DFT results

Q: What does r2SCAN+rVV10 give for W2ZnCdN4 [No. 156]?
A: The volume per atom is 11 A^3/atom.

Task: estimate the r²SCAN result for α-NiS [P63/mmc].
Answer: volume per atom 14 A^3/atom
Experiment gives it a volume of 13.71 Å³/atom (300 K, diffraction).

Task: estimate the r²SCAN result for Hf6Cs2O13 [No. 12].
Answer: volume per atom 16 A^3/atom

Task: estimate the r2SCAN+U result for perovskite FeTiO3 [Pnma].
Answer: volume per atom 10 A^3/atom
In the lab, FeTiO3 (R-3) shows a volume of 10.53 Å³/atom (diffraction).